Task: estimate the SCAN result for In3 La1 in No. 221.
Answer: speed of sound for longitudinal waves 3.57 km s⁻¹, transverse sound velocity 1.98 km s⁻¹ and Debye temp. 219 K
Measurements on In3 La1 (Pm-3m) find a Debye temperature of 168.5 K (calorimetric, from lattice specific heat above 20 K).

Task: estimate the r²SCAN result for Na2CdGe2S6 in Cc.
Answer: cell length a 7.348 angstrom, cell parameter along the b axis 12.710 angstrom, unit-cell parameter c 11.671 angstrom and lattice angle β 98.78 deg

Task: estimate the r2SCAN+rVV10 result for hcp erbium.
Answer: isotropic shear modulus 32.6 GPa, aggregate Young's modulus 79.0 GPa, isotropic transverse contraction ratio 0.211, c11 92.4 GPa, c12 31.7 GPa and c13 17.6 GPa
Experimentally, it has a shear modulus of 29.6 GPa (low reliability), a Young's modulus of 69.9 GPa (CRC handbook value), a Poisson's ratio of 0.238 (hcp), a C11 of 83.88 GPa (hcp, 300 K, adiabatic), a C12 of 30.5 GPa (hcp, single crystal, 298 K, adiabatic) and a C13 of 22.7 GPa (hcp, single crystal, 298 K).

Task: estimate the r2SCAN0 result for Ag1 Bi1 P2 Se6 in No. 148.
Answer: average volume per atom 27.2 A^3/atom
Experimentally, it has a volume of 25.30 Å³/atom (293 K, diffraction).

Q: What does G₀W₀@PBE give for cadmoindite (cadmium indium sulfide) (geometry: r2SCAN)?
A: The computed min. direct gap is 2.20 eV.
Experiment gives it a smallest direct gap of 2.5 eV (300 K, reflectivity).

Task: estimate the HSE06+D3 result for indium nitride.
Answer: total (electronic + ionic) dielectric constant 11.7
When InN (P63mc) is measured, the static permittivity is 13.1.

Q: What does r²SCAN give for Li2Pd3B in P4332?
A: The cell length a is 6.772 angstrom.
Experimentally, Li2Pd3B (P4332) has a = 6.753 Å (filled β-Mn type).

Q: What does B3LYP give for CsGeI3 in R3m (on the r2SCAN+rVV10 structure) (remark: it relaxed far from the starting structure)?
A: The computed min. direct gap is 1.56 eV.
When CsGeI3 (R3m) is measured, the band gap is 1.6 eV.

Task: estimate the revPBE result for Al1 Ge1 Na1 in No. 129.
Answer: average volume per atom 22.4 A^3/atom
As measured, it has a volume of 21.46 Å³/atom (diffraction).

Q: What does HSE give for palladium thiophosphate in No. 164?
A: The computed bandgap energy is 2.73 eV.
When it is measured, the optical gap is 2.2 eV (approximate value).

Q: What does r2SCAN+D4 give for beryllium in No. 194?
A: The isotropic shear modulus is 170 GPa, the aggregate Young's modulus is 352 GPa, the isotropic transverse contraction ratio is 0.0364, the c11 is 334 GPa, the c12 is 27.8 GPa and the c13 is 2.3 GPa.
Measurements on it find a shear modulus of 145 GPa (polycrystal, high-purity block, ultrasonic), a Young's modulus of 290 GPa (293 K), a Poisson's ratio of 0.08, a C11 of 292.3 GPa (hcp, single crystal), a C12 of 26.7 GPa (hcp, single crystal, 298 K) and a C13 of 14 GPa (single crystal, 300 K).

Task: estimate the r2SCAN with independent particles and G0W0's gap, where absorption reaches 1 per μm result for cristobalite-type boron phosphate in No. 82 (geometry: r2SCAN) (remark: by direct transitions alone, 0.94 eV above the indirect gap).
Answer: computed opt. band gap 12.19 eV

Task: estimate the rev-vdW-DF2 result for Heusler Co₂TiSn in No. 225.
Answer: μ_spin(Co) 1.04 Bohr magnetons and μ_spin(Ti) 0.02 Bohr magnetons
Experiment gives it an ordered moment of 1.03 μB (for Co, Moment per Co).

Q: What does rev-vdW-DF2 give for europium in No. 229?
A: The isotropic shear modulus is 9.65 GPa, the aggregate Young's modulus is 24.2 GPa, the isotropic transverse contraction ratio is 0.252, the c11 is 20.5 GPa, the c12 is 14.1 GPa and the c13 is 14.1 GPa.
In experiments on Eu (bcc, Im-3m), the shear modulus is 7.9 GPa (300 K), the Young's modulus is 18.2 GPa and the Poisson's ratio is 0.152.

Q: What does revPBE give for α-tin?
A: The zone-center TO phonon frequency is 168 cm-1 and the longitudinal optical phonon frequency at the Γ point is 168 cm-1.
When it is measured, the zone-centre TO phonon is 6 THz (α, 90 K, inelastic neutron scattering) and the zone-centre LO phonon is 6 THz (α (diamond type)).

Task: estimate the revPBE result for rock-salt strontium oxide in No. 225.
Answer: average volume per atom 18.0 A^3/atom
When SrO (Fm-3m) is measured, the volume is 14.99 Å³/atom (diffraction).

Task: estimate the PBEsol, harmonic, on the crystal relaxed again in that result for monoclinic gallium telluride in No. 12 (remark: without LO-TO splitting).
Answer: highest phonon wavenumber at q = 0 (without LO–TO splitting) 278 cm-1
Experiment gives GaTe (C2/m) a highest zone-centre phonon of 284 cm⁻¹ (Raman scattering).

Q: What does revPBE+D3 give for modified-fluorite ruthenium(IV) oxide?
A: The cell length a is 4.853 angstrom.
Experiment gives it a = 4.859 Å (time-of-flight neutron powder diffraction).

Task: estimate the r²SCAN result for silver pyrovanadate in No. 61.
Answer: cell length a 10.783 angstrom, cell parameter along the b axis 14.110 angstrom and unit-cell parameter c 18.734 angstrom

Q: What does r2SCANh give for blue vitriol (CuSO₄·5H₂O)?
A: The computed bandgap energy is 3.34 eV.

Q: What does DFT-LDA give for ErAu2 in I4/mmm?
A: The average volume per atom is 19.1 A^3/atom.
Measurements on it find a volume of 19.94 Å³/atom (diffraction).

Q: What does r²SCAN give for TbVO4 in I41/amd?
A: The average volume per atom is 13.4 A^3/atom.
In experiments on TbVO4 (I41/amd), the volume is 13.44 Å³/atom (diffraction).

Task: estimate the r²SCAN result for HgSO4 in Pmn21.
Answer: ΔH_f -1.10 eV atom⁻¹
As measured, it has a formation enthalpy of -165 kcal/mol (298 K).

Q: What does r²SCAN give for L10 TiRh?
A: The speed of sound for longitudinal waves is 5.67 km s⁻¹.